Calculated properties

We ran r2SCAN+rVV10 on a (1 0 2)-oriented surface of chromium manganese silicide CrMnSi₂ (space group #4) and found that its WF is 4.53 eV.

When Ca₃GeSe₂S₂ (space group #144) is calculated with r2SCAN+rVV10, the shear modulus μ is 31 GPa and the Young's modulus of elasticity is 77 GPa.

We ran r2SCAN on interstitial H in La6Mg20In3 (space group R-3m) and found that its H-induced change in net cell magnetic moment (one atom added) is 0.87 μ_B.

We ran r2SCAN on the copper cadmium zirconium oxide Cu₂CdZrO₄ (space group #13) and found that its shear modulus μ is 29 GPa and its Young's modulus of elasticity is 81 GPa.

When CaY₂Ir₂GeSi₂ (space group #63) is calculated with r2SCAN, the shear modulus μ is 70 GPa and the Young's modulus of elasticity is 171 GPa.

When Ni2SbTe2 (P63/mmc) is measured, the volume is 20.75 Å³/atom (diffraction). We ran r2SCAN+rVV10 on Ni₂SbTe₂ (space group #194) and found that its average volume per atom is 20.9 Å³/atom.

When the strontium aluminum silicide Sr₂AlSi (space group #160) is calculated with r2SCAN+rVV10, the maximum local magnetic moment is 0.07 μ_B, the spontaneous magnetization is 0.06 T and the magnitude of the spin polarisation P at the Fermi energy is 12 %.

When MgGa2Se4 (space group I-4) is calculated with r2SCAN, the average volume per atom is 25.6 Å³/atom.